Simulation summary

With DFT (LDA), we obtain for NbSnSe4 in P2/m a density of states within about 0.4 eV of the Fermi level of 0.425 states/eV per atom.
With DFT-PBE, we obtain for a bismuth substitutional on tungsten (Bi_W) in MoWTaN3 in R3 (doped at 1 in 4, biaxially strained by +0.75% in the (0001) plane) a density of states within about 0.4 eV of the Fermi level of 0.438 states/eV per atom.
With DFT-HSE06, we obtain for CuPt-ordered GaInAs2 in R3m a theoretical band gap of 0.48 eV. Experimentally, Ga0.5In0.5As (alloy, F-43m) has a band gap of 0.72 eV (polycrystal, 300 K, direct, n = 5e16 to 2.5e18 cm-3, photoconductivity).
With SevenNet-0+D3(BJ) (machine-learned potential), we obtain for Bi2Sb2S3Se3 in P1 a volume of 25.9 Å³/atom.
Calculations on a neutral Se-on-W antisite in WMoSe4 in P-6m2 (24-atom cell, from the pure elements) with TPSS (remark: doubtful: it includes the strain energy of another functional's geometry) yield a formation energy of 4.81 eV.
With HSE06@PBE, we obtain for the (11-20) surface plane of lanthanum yttriate (LaYO3) in P3m1 (t_film = 3.8 Å) an ionization energy of 5.61 eV.
With DFT-r2SCAN, we obtain for a neutral Ti vacancy (6-fold site) in BaSrTi2O6 in P4mm (30-atom cell) (remark: doubtful: the moment doesn't fit the electron count, so bands are partly filled on this k-mesh) a net spin moment of the cell of 3.625 μB and a largest spin moment on one atom of 0.502 μB.
With DFT-PBEsol, we obtain for Mg3Pb2SnSe6 in C2/m a theoretical smallest direct gap of 0.571 eV.
Calculations on the TaGeC2 (10-10) surface in P6_3mc (t_film = 11.3 Å) with DFT (LDA) yield a work function of 4.99 eV.
Calculations on InTi3O6 in R3 with DFT-PBE yield a volume of 11.4 Å³/atom.
Calculations on the Al2BAs3 (11-20) surface in P3m1 (t_film = 9.5 Å) with HSE06@PBE yield an electron affinity of 4.22 eV.
Calculations on a chlorine substitutional on sulfur (Cl_S) (site 4 of 5) in Ba4Se3S5 in P1 (1 in every 15 substituted) with PBE+D3(BJ) yield a theoretical gap between filled and empty levels of 0.000 eV.
Calculations on AlTiSc6N8 in Fm-3m with DFT (LDA) (remark: doubtful: it includes the strain energy of another functional's geometry) yield an energy of mixing from Sc3AlN4 and Sc3TiN4 in the Pm-3m structure of 10.77 meV/atom.
Calculations on zinc-blende InSb in F-43m with DFT-PBE yield a volume of 36.6 Å³/atom. As measured, it has a volume of 33.98 Å³/atom (diffraction).
With DFT-PBEsol, we obtain for a neutral indium vacancy defect (Vac_In) in Cu3InO2 in R-3m (24-atom cell, μi = μi(pure element)) a formation energy of 0.85 eV.
With DFT-PBE, we obtain for an arsenic substitutional on tin (As_Sn) in GeSi2C2Sn in I-4m2 (1 in every 5 substituted) a density of states within about 0.4 eV of the Fermi level of 0.130 states/eV per atom.
Calculations on the ZnMg3O4 (100) surface in I4/mmm (t_film = 4.3 Å) with HSE06@PBE yield an ionization energy of 6.30 eV.
Calculations on TaKCsCl6 in I-4m2 with DFT (LDA) (remark: doubtful: it includes the strain energy of another functional's geometry) yield an energy of mixing from Cs2TaCl6 and K2TaCl6 in the Fm-3m structure of 6.095 meV/atom.
With vdW-DF-cx, we obtain for a selenium substitutional on phosphorus (Se_P) in Al2GaPAs2 in Cm (1 in every 6 substituted) (remark: doubtful: it includes the strain energy of another functional's geometry) a substitution energy of 0.64 eV.
Calculations on SiGeO4 in C222_1 with SevenNet-0+D3(BJ) (machine-learned potential) yield a formation energy of -2.26 eV/atom.
With HSEsol, we obtain for GaAlInScO6 in R3 (remark: doubtful: it includes the strain energy of another functional's geometry) an energy of mixing from ScInAl2O6 and ScInGa2O6 in the R3 structure of 1.201 meV/atom.
Calculations on SnAuAg in I4mm with revPBE (remark: doubtful: it includes the strain energy of another functional's geometry) yield a formation energy of 0.02 eV/atom.
With PBE+D3(BJ), we obtain for an atomically thin sheet of antimony(III) sulfide (Sb2S3) in C2/m (2-layer) a cleavage energy of 0.32 J/m2.
With DFT (LDA), we obtain for a (010) film of FeNiB2 (about 9 Å thick (on the ordered crystal's own axes)) a work function of 5.39 eV.